First-principles data

Task: estimate the r²SCAN+SOC result for V3Pd2 (I4/mmm) (on the lattice of V3Au2).
Answer: DOS within ~0.2 eV of EF 0.909 states/eV per atom

Task: estimate the MS-B86bl result for AlGa5N6 (Cmmm) (-2% (001) biaxial strain).
Answer: E_strained − E_unstrained 9.718 meV/atom and mean in-plane stress σ∥ (positive = tensile) -8.048 GPa

Q: What does HSE06 give for ordered Ga0.8Al0.2P (I-4)?
A: The computed Eg (direct) is 2.912 eV.

Q: What does PBEsol give for LaInO3 (P63/mmc)?
A: The computed energy gap is 2.21 eV.

Q: What does PET-OMat-S (machine-learned potential) give for Br6CoPt (R-3)?
A: The E_f is -0.36 eV per atom.

Task: estimate the LDA result for CdSe2Sn (C2/m).
Answer: DOS within ~0.4 eV of EF 0.194 states/eV per atom

Q: What does rVV10 give for HfSSe (P3m1) (at 6 GPa)?
A: The V/N is 21.6 Å3/atom.

Q: What does PBEsol give for Lu4SnC2Bi (P-6m2)?
A: The DOS within ~0.2 eV of EF is 0.349 states/eV per atom, the G_VRH is 61.25 GPa, the E_Hill is 150.3 GPa, the C11 is 184.3 GPa, the C12 is 49.64 GPa and the C13 is 44.28 GPa.

Q: What does GLLB-SC give for ordered Mg0.5Zn0.5O (P63mc) (pressure: 3 GPa)?
A: The computed Eg (direct) is 3.961 eV.
When Mg0.5Zn0.5O (alloy, P63mc) is measured, the band gap is 4.5 eV (film).

Q: What does r²SCAN give for Ge4IrPd (P4/mmm) (same cell size and shape as IrNiGe4)?
A: The DOS within ~0.2 eV of EF is 0.226 states/eV per atom.

Task: estimate the PBEsol+U+SOC result for SSe2TeZn4 (P-4m2).
Answer: V/N 23.1 Å3/atom

Task: estimate the r²SCAN result for RbBeAs (P-6m2).
Answer: calculated density 3.837 g/cm³, avg. NN distance rNN 2.694 Å, lattice constant a 3.899 Å, cell length c 5.569 Å and average nearest-neighbor distance at the 12-coordinate Rb site 3.581 Å

Task: estimate the B3PW91 result for ClO3Tl (R3m).
Answer: computed energy gap 6.08 eV

Q: What does PBEsol give for Pt3TaZn2 (P4/mmm) (same cell size and shape as VPt3Zn2)?
A: The wavenumber of the lowest-lying optical phonon at the Brillouin zone centre (negative if imaginary) is 67.02 cm^-1.

Task: estimate the r²SCAN result for Si4VW (P4/nmm).
Answer: DOS within ~0.4 eV of EF 0.283 states/eV per atom

Task: estimate the PET-OMAD-S+D3(BJ) (machine-learned potential) result for C5Si4Ti (I-4).
Answer: G_VRH 108.8 GPa, E_Hill 277.5 GPa, C11 323.1 GPa, C12 138.5 GPa, C13 153.7 GPa and C33 311.1 GPa

Task: estimate the PBEsol result for AlTa2Zn (Amm2) (+1% (001) biaxial strain) (remark: without LO-TO splitting).
Answer: highest-frequency Γ mode without LO–TO splitting 375 cm^-1

Q: What does HSE06 give for Ba2Co3S5 (Cmmm) (remark: not the ground state)?
A: The DOS within ~0.2 eV of EF is 0.151 states/eV per atom, the spin polarization around the Fermi energy is -20.43 % and the largest atomic spin magnetic moment is 2.492 μB.

Task: estimate the PBEsol result for BiCsN (C2/m) (-1% (010) biaxial strain).
Answer: DOS within ~0.2 eV of EF 0.513 states/eV per atom, E_strained − E_unstrained 0.386 meV/atom and mean in-plane stress σ∥ (positive = tensile) -0.205 GPa

Q: What does PBEsol give for ordered HgS0.8Te0.2 (I-4)?
A: The K0 is 55 GPa.

Q: What does OFR2 give for NiAu2CuSn2 (Immm)?
A: The computed energy gap is 0.00 eV.

Q: What does PBEsol give for Cl3I3In2Pb (P1)?
A: The static εr is 15.0.

Task: estimate the HSE06 result for HfAuLi2 (F-43m) (on the lattice of HfAuZn2).
Answer: wavenumber of the lowest-lying optical phonon at the Brillouin zone centre (negative if imaginary) 111.9 cm^-1

Task: estimate the PET-MAD-S 1.6 (machine-learned potential) result for HfTiSb (P4/nmm).
Answer: G_VRH 19.47 GPa, E_Hill 55.23 GPa, C11 117.2 GPa, C12 116.1 GPa, C13 92.17 GPa and C33 181.6 GPa

Task: estimate the PBEsol result for Hf3InSc5 (Imm2).
Answer: K0 77 GPa

Task: estimate the OFR2 result for IrRh3 (Pm-3m).
Answer: E_f -0.01 eV per atom

Task: estimate the r²SCAN result for ordered Mg0.25Zn0.75Te (R3m).
Answer: V/N 29.8 Å3/atom

Q: What does PBEsol give for V4AlMo3 (Fmmm)?
A: The K0 is 219 GPa.

Q: What does PBEsol on HSE06 bands + spin-orbit coupling give for pseudocubic P4Si3 (P-43m)?
A: The 300 K electron mobility averaged over x, y and z is 300.9 cm2/V·s, the mean electron mobility in the plane of strain at 300 K is 300.9 cm2/V·s, the μn (300 K, normal to strain plane) is 300.9 cm2/V·s, the hole mobility μh at 300 K (averaged over directions) is 122.7 cm2/V·s, the average hole drift mobility in the plane of strain at 300 K is 122.7 cm2/V·s and the hole mobility perpendicular to the strained plane at 300 K is 122.7 cm2/V·s.

Task: estimate the PBEsol result for AuLaO2 (R-3m).
Answer: E_f -2.19 eV per atom

Q: What does GAM give for Ca2LaSe6Ta (R-3)?
A: The mh* (harmonic average over directions) is 0.424 m_e, the G_VRH is 22.58 GPa, the E_Hill is 58.08 GPa, the C11 is 74.14 GPa and the C12 is 30.04 GPa.

Task: estimate the PBEsol result for AgZnSbO4 (I-4).
Answer: C44 15.48 GPa, Hill-averaged Poisson ratio 0.374, isotropic aggregate VP 3.195 km s⁻¹, polycrystalline transverse sound velocity 1.433 km s⁻¹ and ΘD (elastic) 190.4 K